Relaxed structures from a DFT study of N on Se's site in InSe (R3m)

They can include metastable forms and reference structures, such as a clean host or a free molecule. Learned potentials proposed many of the starting structures, and made any amorphous part.

A periodic cell (In24NSe23, charge +1), relaxed in DD-RSH-CAM with forces of up to 0.13 eV/Å left:
48
Lattice="-8.0384 2.3205 -8.4174 -2.0096 -8.1217 -8.4174 -10.048 1.1602 8.4174" pbc="T T T"
In -10.026 -5.793 -14.027
Se -10.06 -3.456 -12.8
Se -10.049 -5.797 -9.746
Se -6.043 -5.8 -9.668
Se -12.063 -2.318 -9.657
Se -8.042 -2.324 -9.668
In -8.076 -4.657 -8.428
In -16.06 -4.639 -8.408
In -12.014 -4.649 -8.42
In -4.037 -4.632 -8.428
In -14.073 -1.16 -8.409
In -10.047 -1.148 -8.426
In -8.236 -4.761 -5.601
In -16.024 -4.652 -5.595
In -11.856 -4.747 -5.593
In -4.077 -4.645 -5.612
In -14.069 -1.171 -5.59
In -10.047 -1.157 -5.616
In -6.055 -1.205 -5.615
In -12.048 2.31 -5.612
N -10.048 -5.804 -5.117
Se -13.969 -5.806 -4.378
Se -6.116 -5.809 -4.381
Se -12.025 -2.38 -4.381
Se -8.079 -2.404 -4.389
Se -4.033 -2.334 -4.351
Se -6.004 1.133 -4.379
Se -14.098 1.203 -4.389
Se -10.03 1.161 -4.36
Se -16.079 -2.33 -4.344
Se -14.058 -1.152 -1.265
Se -2.004 -1.151 -1.265
Se -12.055 -4.626 -1.243
Se -8.044 -4.642 -1.247
Se -6.039 -1.158 -1.23
Se -10.035 -1.148 -1.238
Se -16.06 2.328 -1.247
Se -12.038 2.324 -1.229
In -12.054 -6.957 -0.005
In -10.043 -3.466 0.008
In -16.077 -0.006 -0.013
In -12.056 -0.003 0.007
In -8.039 0.05 0.003
In -4.013 0 -0.008
In -10.029 -3.441 2.819
In -12.063 -0.015 2.818
In -8.035 0.223 2.833
Se -9.996 -1.096 4.049
